Benchmark for gamma-CuBr

### Static dielectric constant
| source | value | notes |
|---|---|---|
| LDA | 8.41 | calculated |
| PBE | 9.54 | calculated |
| PBEsol | 8.72 | calculated |
| r²SCAN+D4 | 7.07 | calculated |
| PBE0 | 6.49 | calculated |
| HSE06 | 6.57 | calculated |
| r²SCAN | 7.27 | calculated |
| r²SCAN0 | 6.03 | calculated |
| HSE06+D3 | 5.93 | calculated |
| HSEsol | 6.18 | calculated |
| BLYP | 11.8 | calculated |
| r²SCANh | 6.56 | calculated |
| RPBE | 10.7 | calculated |
| PBE+D3 | 8.36 | calculated |
| measured | 8 | zincblende, at 3 MHz |
| measured | 7.9 | γ, 298 K |

### C11
| source | value | notes |
|---|---|---|
| PBEsol | 64.06 GPa | calculated |
| PBE | 51.5 GPa | calculated |
| r²SCAN0 | 53.5 GPa | calculated |
| PET-MAD-S 1.6 (machine-learned potential) | 60.08 GPa | calculated |
| r²SCAN+rVV10 | 61 GPa | calculated |
| r²SCAN | 57.91 GPa | calculated |
| LDA | 74.5 GPa | calculated |
| BLYP | 43.9 GPa | calculated |
| PBE0 | 50.7 GPa | calculated |
| rev-vdW-DF2 | 55 GPa | calculated |
| HSE06 | 50.2 GPa | calculated |
| OFR2 | 65.2 GPa | calculated |
| r²SCAN+D3 | 60.6 GPa | calculated |
| PET-OMAD-S+D3(BJ) (machine-learned potential) | 66.65 GPa | calculated |
| measured | 43.5 GPa | - |

### C12
| source | value | notes |
|---|---|---|
| PET-MAD-S 1.6 (machine-learned potential) | 48.89 GPa | calculated |
| LDA | 59 GPa | calculated |
| HSE06 | 36.9 GPa | calculated |
| r²SCAN+D3 | 49 GPa | calculated |
| r²SCANh | 43.6 GPa | calculated |
| r²SCAN | 45.5 GPa | calculated |
| PBEsol | 50.1 GPa | calculated |
| MS2 | 44.3 GPa | calculated |
| r²SCAN0 | 41.3 GPa | calculated |
| MACE-MPA-0 (machine-learned potential) | 33.6 GPa | calculated |
| PBE | 38.5 GPa | calculated |
| PET-OMAD-S (machine-learned potential) | 50.91 GPa | calculated |
| PBE0 | 37.5 GPa | calculated |
| rSCAN | 45.2 GPa | calculated |
| measured | 34.9 GPa | - |

### Longitudinal speed of sound
| source | value | notes |
|---|---|---|
| PET-OMat-S (machine-learned potential) | 3.457 km/s | calculated |
| AM05 | 3.475 km/s | calculated |
| MACE-MPA-0 (machine-learned potential) | 3.294 km/s | calculated |
| PET-MAD-S 1.6 (machine-learned potential) | 3.567 km/s | calculated |
| PET-OMAD-S+D3(BJ) (machine-learned potential) | 3.584 km/s | calculated |
| PBE+U | 3.225 km/s | calculated |
| GFN1-xTB (tight binding) | 3.703 km/s | calculated |
| rSCAN | 3.502 km/s | calculated |
| PBE | 3.405 km/s | calculated |
| LDA | 3.662 km/s | calculated |
| r²SCAN | 3.51 km/s | calculated |
| PET-OMAD-S (machine-learned potential) | 3.525 km/s | calculated |
| PBEsol | 3.612 km/s | calculated |
| PBE+D3 | 3.488 km/s | calculated |
| measured | 3.33 km/s | single crystal, low temperature, resonant Brillouin scattering |

### Electron mass
| source | value | notes |
|---|---|---|
| PBEsol | 0.113 m_e | calculated |
| rSCAN | 0.185 m_e | calculated |
| revTPSS | 0.149 m_e | calculated |
| LDA | 0.099 m_e | calculated |
| PBE | 0.126 m_e | calculated |
| GLLB-SC | 0.205 m_e | calculated |
| PBE+U | 0.214 m_e | calculated |
| r²SCAN | 0.188 m_e | calculated |
| PBEsol+D3(BJ) | 0.117 m_e | calculated |
| revPBE | 0.151 m_e | calculated |
| GFN1-xTB (tight binding) | 0.32 m_e | calculated |
| AM05 | 0.132 m_e | calculated |
| r²SCAN+D3(BJ) | 0.187 m_e | calculated |
| measured | 0.25 m_e | cubic (Td), single crystal |
| measured | 0.28 m_e | - |
| measured | 0.2 m_e | zincblende |

### TO phonon
| source | value | notes |
|---|---|---|
| revPBE | 102 cm⁻¹ | calculated |
| LAK | 116 cm⁻¹ | calculated |
| PBE0 | 126 cm⁻¹ | calculated |
| r²SCAN-L | 126 cm⁻¹ | calculated |
| vdW-DF-cx | 139 cm⁻¹ | calculated |
| PET-OMAD, harmonic, on a structure that the potential relaxed and DFT didn't | 143 cm⁻¹ | calculated |
| SCAN | 126 cm⁻¹ | calculated |
| HSE06 | 126 cm⁻¹ | calculated |
| r²SCAN | 132 cm⁻¹ | calculated |
| r²SCAN+D3 | 141 cm⁻¹ | calculated |
| LDA | 159 cm⁻¹ | calculated |
| HSE06+D3 | 149 cm⁻¹ | calculated |
| PBEsol | 144 cm⁻¹ | calculated |
| PBE | 118 cm⁻¹ | calculated |
| measured | 121 cm⁻¹ | zinc blende, 190 K, Raman |
| measured | 17.4 meV, or 140 cm⁻¹ | γ |

### Cohesive energy
| source | value | notes |
|---|---|---|
| PBE | 2.69 eV/atom | calculated |
| r²SCAN | 2.94 eV/atom | calculated |
| r²SCAN+rVV10 | 3.11 eV/atom | calculated |
| AFQMC on cohesion (with the RPA's size correction) | 2.99 eV/atom | calculated |
| the RPA on formation and cohesion (on r²SCAN's orbitals) | 2.67 eV/atom | calculated |
| measured | 132.8 kcal/mol, or 2.879 eV per atom | - |
| measured | 133 kcal/mol, or 2.88 eV per atom | - |

### Volume
| source | value | notes |
|---|---|---|
| MACE-MPA-0+D3(BJ) (machine-learned potential) | 22.37 Å³/atom | calculated |
| PBE+D3 | 22.48 Å³/atom | calculated |
| LDA | 21.29 Å³/atom | calculated |
| PBE0 | 23.46 Å³/atom | calculated |
| MACE-MPA-0 (machine-learned potential) | 23.72 Å³/atom | calculated |
| HSEsol | 22.29 Å³/atom | calculated |
| OFR2 | 21.8 Å³/atom | calculated |
| PBE+D3(BJ) | 22.78 Å³/atom | calculated |
| r²SCANh | 22.79 Å³/atom | calculated |
| PET-OMAD-S (machine-learned potential) | 21.8 Å³/atom | calculated |
| HSE06 | 23.53 Å³/atom | calculated |
| RPBE+D3 | 22.52 Å³/atom | calculated |
| PBEsol | 21.82 Å³/atom | calculated |
| r²SCAN+D3 | 22.15 Å³/atom | calculated |
| measured | 23.03 Å³/atom | diffraction |

### C44
| source | value | notes |
|---|---|---|
| PBEsol | 18.62 GPa | calculated |
| PET-MAD-S 1.6 (machine-learned potential) | 17.24 GPa | calculated |
| PBE0 | 17 GPa | calculated |
| r²SCAN0 | 16.5 GPa | calculated |
| OFR2 | 16.6 GPa | calculated |
| optB86b-vdW | 15.5 GPa | calculated |
| LDA | 16.55 GPa | calculated |
| PBE+D3 | 16.2 GPa | calculated |
| PBE | 17.39 GPa | calculated |
| r²SCAN+D4 | 16.42 GPa | calculated |
| GFN1-xTB (tight binding) | 16.89 GPa | calculated |
| r²SCAN | 17.1 GPa | calculated |
| PET-OMat-S (machine-learned potential) | 18.7 GPa | calculated |
| HSE06 | 17.2 GPa | calculated |
| measured | 14.7 GPa | - |

### Debye temperature
| source | value | notes |
|---|---|---|
| PET-OMat-S (machine-learned potential) | 183.2 K | calculated |
| SevenNet-0 (machine-learned potential) | 149.2 K | calculated |
| MACE-MPA-0 (machine-learned potential) | 179.6 K | calculated |
| rSCAN | 173.2 K | calculated |
| r²SCAN | 175.1 K | calculated |
| PBE | 178.1 K | calculated |
| PBE+D3 | 155.7 K | calculated |
| PBEsol | 180.9 K | calculated |
| PET-MAD-S 1.6 (machine-learned potential) | 172.1 K | calculated |
| PET-OMAD-S+D3(BJ) (machine-learned potential) | 152.4 K | calculated |
| GFN1-xTB (tight binding) | 180 K | calculated |
| LDA | 164.2 K | calculated |
| LDA+U | 183.1 K | calculated |
| AM05 | 173.1 K | calculated |
| measured | 207 K | 300 K |
| measured | 161 K | single crystal, calorimetric, adiabatic calorimetry from 5 K |
| measured | 163 K | from elastic constants, from the elastic constants measured by Hanson et al. |